DFT results

Calculations on MoIr (R-3m) with r²SCAN yield a near-Fermi-level density of states (DOS, window half-width ≈ 0.2 eV) of 0.758 states/eV per atom, a mean carrier speed at the Fermi energy of 6.623 10⁵ m/s and a total-energy difference E − E_P-3m1 of -233.2 meV atom⁻¹.
With r²SCAN, we obtain for As1 B2 Sb1 (P-4m2, no. 115) a lowest zone-centre optic mode frequency (negative when imaginary) of 161.2 cm-1.
Calculations on scandium gallium nitride (Sc2GaN3) (Immm, no. 71) (ε_[100] = +2.4%, uniaxial) with GGA-PBEsol yield a cell parameter a of 3.186 Å, a unit-cell parameter b of 4.427 Å, a lattice parameter c of 9.211 Å, a crystal density of 5.155 g/cc, an average nearest-neighbor distance of 2.198 Å and a min. Ga–1NN distance of 2.189 Å.
With GGA-PBEsol, we obtain for scandium tantalum gallium arsenide (ScTaGa2As2) (F222, no. 22) (biaxial ε∥ = +0.5%, (100) plane) a near-Fermi-level density of states (DOS, window half-width ≈ 0.2 eV) of 0.397 states/eV per atom, a strain energy of 0.665 meV atom⁻¹ and an average in-plane stress (tensile positive) of 1.320 GPa.
Calculations on manganese nitride (MnN) (Fm-3m, no. 225) with AM05 (remark: not the ground state; doubtful: it includes the strain energy of another functional's geometry) yield an E − EWZ of -8.53 meV atom⁻¹.
With SevenNet-l3i5 (machine-learned potential), we obtain for CrMnSTe (P3m1) a stiffness matrix element C44 of 30.48 GPa, a VRH Poisson's ratio of 0.297, a polycrystalline longitudinal sound velocity of 4.176 km/s, a shear sound speed (polycrystalline) of 2.244 km/s and a ΘD (elastic) of 281.0 K.
With revTPSS, we obtain for Al1 Ga1 N1 P1 (P3m1, no. 156) (uniaxial [11-20] strain of +2.4%, laterally clamped) a calculated energy gap of 0.00 eV.
Calculations on alpha-PbO2 (Pbcn) (+1% biaxial strain in the (100) plane) with GGA-PBEsol yield a lowest zone-centre optic mode frequency (negative when imaginary) of 77.88 cm-1.
With Stillinger-Weber (force field), we obtain for Cd1 S1 Se1 Zn1 (P3m1, no. 156) (biaxial ε∥ = -1.5%, (11-20) plane) a strain energy of 4.707 meV atom⁻¹ and an average in-plane stress (tensile positive) of -2.130 GPa.
Calculations on tetragonal SrC2 (I4/mmm, no. 139) with DFT-LDA yield a calculated lowest direct bandgap of 2.179 eV.
Calculations on tantalum platinum sulfide (TaPtS4) (P2/m, no. 10) with r2SCAN+rVV10 yield a DOS at the Fermi level of 0.653 states/eV per atom.
With GGA-PBEsol, we obtain for SnSiO4 (P21) (+1.8% shear strain between [100] and [010]) an effective mass of electrons of 0.53 m0.
Calculations on L10 PdZn (P4/mmm, no. 123) (ε_[001] = -0.8%, uniaxial) with PET-MAD-S 1.6 (machine-learned potential) (remark: without LO-TO splitting) yield a highest optical phonon frequency at Γ of 199 cm-1.
Calculations on niobium nitride (Nb5N6) (P6_3/mcm, no. 193) (biaxial ε∥ = -0.8%, (10-10) plane) with GGA-PBE (remark: doubtful) yield a near-Fermi-level density of states (DOS, window half-width ≈ 0.4 eV) of 0.290 states/eV per atom.
Calculations on the Ru-Co-Al compound RuCoAl2 (P4/mmm, no. 123) with MACE-MPA-0 (machine-learned potential) (remark: without LO-TO splitting) yield a highest optical phonon frequency at Γ of 356 cm-1.
Calculations on fluorite-type CoSi2 (Fm-3m) (+2% uniaxial strain along [111], other dimensions held) with GGA-PBE (remark: without LO-TO splitting) yield a highest optical phonon frequency at Γ of 322 cm-1.
Calculations on zircon LuVO4 (ε_[001] = +1.5%, uniaxial) with GGA-PBE yield a cell parameter a of 7.061 Å, a lattice parameter c of 6.350 Å, a crystal density of 6.082 g/cc, an average nearest-neighbor distance of 1.811 Å, a min. O–1NN distance of 1.721 Å and a longest O bond length in the first coordination shell of 1.721 Å. In the lab, LuVO4 (zircon-type, I41/amd) shows a = 7.024, c = 6.229 Å (single crystal, 296 K, single-crystal X-ray diffraction). In the lab, unstrained LuVO4 (zircon type, I41/amd) shows a density of 6.23 g/cm³.
With MACE-MPA-0 (machine-learned potential), we obtain for Al2 As7 Ga6 N1 (P3m1, no. 156) a lowest zone-centre optic mode frequency (negative when imaginary) of 29.64 cm-1.
With GGA-PBE, we obtain for magnesium zinc oxide (MgZnO2) (P4/mmm, no. 123) (ε_[110] = +1.5%, uniaxial) a volume of 10.0 A^3/atom.
Calculations on zinc-blende BP (F-43m, no. 216) with DFT-LDA yield a calculated lowest direct bandgap of 3.470 eV. In experiments on BP (F-43m), the smallest direct gap is 4.25 eV (film, photo- and electroreflectance).
Calculations on Pb2HfSnO6 (Fm-3m) with SCAN yield an E_form of -2.23 eV atom⁻¹.
Calculations on ω-Ti with PET-MAD-S 1.6 (machine-learned potential) yield an arithmetic mean of the Voigt and Reuss shear moduli of 55.94 GPa, a polycrystalline Young's modulus (Hill) of 142.2 GPa, a stiffness matrix element C11 of 178.3 GPa, a stiffness matrix element C12 of 78.46 GPa, a stiffness matrix element C13 of 48.10 GPa and a stiffness matrix element C33 of 225.7 GPa. As measured, Ti (P6/mmm) has a shear modulus of 60 GPa (polycrystal, resonant ultrasound), a Young's modulus of 152 GPa (polycrystal, resonant ultrasound), a C11 of 178.9 GPa (300 K, measured polycrystal stiffness), a C12 of 90.2 GPa (300 K, measured polycrystal stiffness), a C13 of 60.8 GPa (300 K, measured polycrystal stiffness) and a C33 of 228.4 GPa (300 K, measured polycrystal stiffness).
Calculations on Al1 Ga1 P1 Sb1 (Pmm2, no. 25) with PET-OMat-S (machine-learned potential) yield a lowest zone-centre optic mode frequency (negative when imaginary) of 75.34 cm-1.
Calculations on Sr2GaSbO6 (Fm-3m) (+2% biaxial strain in the (110) plane, other dimensions held) with HSE06@PBE yield a calculated lowest direct bandgap of 2.273 eV.
With GGA-PBE, we obtain for the Zr-Pd-Zn compound Zr6PdZn (Pm-3, no. 200) (remark: doubtful: it includes the strain energy of another functional's geometry) an E_form of -0.20 eV atom⁻¹.
Calculations on Cl1 Cu3 S3 Te1 (R3m, no. 160) (under biaxial strain of -2.4% in the (10-10) plane, other dimensions fixed) with GGA-PBE (remark: doubtful) yield a hole effective mass (harmonic mean over directions) of 0.719 m0.
Calculations on hafnium tungsten niobium nitride (HfWNb2N4) (P2/m, no. 10) with DFT-LDA yield a near-Fermi-level density of states (DOS, window half-width ≈ 0.2 eV) of 0.455 states/eV per atom.
Calculations on the Co-Ni-Al compound CoNi3Al4 (P4/mmm, no. 123) (biaxial ε∥ = +0.75%, (001) plane) with GGA-PBEsol yield a near-Fermi-level density of states (DOS, window half-width ≈ 0.2 eV) of 0.617 states/eV per atom, a strain energy of 0.712 meV atom⁻¹ and an average in-plane stress (tensile positive) of 1.352 GPa.
Calculations on hafnium tin sulfide (HfSnS4) (R-3m, no. 166) with SevenNet-0 (machine-learned potential) yield an arithmetic mean of the Voigt and Reuss shear moduli of 19.32 GPa, a polycrystalline Young's modulus (Hill) of 53.98 GPa, a stiffness matrix element C11 of 105.3 GPa, a stiffness matrix element C12 of 70.08 GPa, a stiffness matrix element C13 of 81.94 GPa and a stiffness matrix element C33 of 117.4 GPa.
Calculations on Al2 C1 N1 Ti4 (P-3m1, no. 164) (lattice parameters set to Zr4Al2CN values) with GGA-PBEsol yield a near-Fermi-level density of states (DOS, window half-width ≈ 0.2 eV) of 0.479 states/eV per atom.
Calculations on vanadium platinum sulfide (VPtS4) (P2/m, no. 10) with rev-vdW-DF2 yield an E_form of -0.65 eV atom⁻¹.
Calculations on InCu7O4 (P2/m) (-1.5% uniaxial strain along [001]) with SevenNet-0+D3(BJ) (machine-learned potential) (remark: doubtful: it relaxed to a cell whose proportions differ from the given one's by over 8%) yield a strain energy of 0.611 meV atom⁻¹ and a tension-positive uniaxial stress of -0.963 GPa.